Crystal, Symmetry, System, lab value, Theory, Remark, Result
HfPtSe4, P2/m, (100) in-plane biaxial strain of +0.5%, -, rVV10, -, energy relative to the unstrained structure 0.400 meV atom⁻¹; mean in-plane stress (negative in compression) 0.536 GPa
orthorhombic SiSe2, Ibam, +1.5% biaxial strain in the (001) plane, -, r²SCAN+D3(BJ), -, d_max from Si to its first coordination shell 2.281 Å; ε⊥ (normal to the (001) plane) -0.058 %
Cu2GaInO4, P-3m1, "+4.5% shear, axes [11-20] and [1-100]", -, DFT (PBEsol), -, calculated band gap Eg 0.44 eV
ordered AlSe0.625S0.375, P3m1, -, -, PBE+D3, -, reciprocal of the direction-averaged inverse hole effective mass 0.533 mₑ
Al2CuInO4, P-6m2, in the InCuGa2O4 lattice, -, DFT (r2SCAN), -, lowest zone-center optical phonon frequency (negative if imaginary) 63.85 1/cm
CdS, P6_3mc, in the CdSe lattice, "CdS (F-43m): highest zone-centre phonon = 246 cm⁻¹ (film, 4.1 nm, 100 K, in situ resonant Raman)", DFT (r2SCAN), without LO-TO splitting, highest optical phonon frequency at Γ 246 1/cm
SnSiGe2, P3m1, -, -, PET-OMAD-S (machine-learned potential), -, volume 24.7 Å³ per atom
CuO, P6_3/mmc, (0001) in-plane biaxial strain of +2%, -, PBE+D3(BJ), -, ε⊥ (normal to the (0001) plane) -3.078 %
CdCl2-type Cl2Mn, -, -, -, r²SCAN+rVV10, not the ground state, Voigt–Reuss–Hill shear modulus 12.99 GPa; Young's modulus (Voigt–Reuss–Hill average) 33.13 GPa; elastic stiffness constant C11 69.52 GPa; elastic stiffness constant C12 22.28 GPa; elastic stiffness constant C13 10.31 GPa; elastic stiffness constant C33 26.10 GPa
Al3As5Ga3Sb, Cm, -, -, RPBE, -, reciprocal of the direction-averaged inverse hole effective mass 0.165 mₑ
orthorhombic BaBr2, Pnma, at 2 GPa, -, DFT (PBEsol), -, d_max from Ba to its first coordination shell 3.572 Å; ΔV/V0 -5.806 %
Rb6FeSb3, P21/m, -, -, DFT (PBE), -, volume 41.3 Å³ per atom
1T-HfS2, -, "+2.25% shear, axes [1-100] and [0001]", -, GW (G₀W₀@PBE), -, calculated Eg (direct) 2.794 eV
Nb3Ru4Ti, Cmmm, -1% uniaxial deformation along [100], -, DFT (PBE), -, average DOS within approximately ±0.2 eV of the Fermi level 1.047 states/eV per atom; energy relative to the unstrained structure 0.910 meV atom⁻¹; uniaxial stress σ (positive in tension) -1.772 GPa
AgAuIn2Ni2, P-6m2, -, -, PET-OMat-S (machine-learned potential), -, heat of formation 0.08 eV atom⁻¹
CoMnS2, R-3m, +1% uniaxial deformation along [0001], -, DFT (PBEsol), -, volume 13.5 Å³ per atom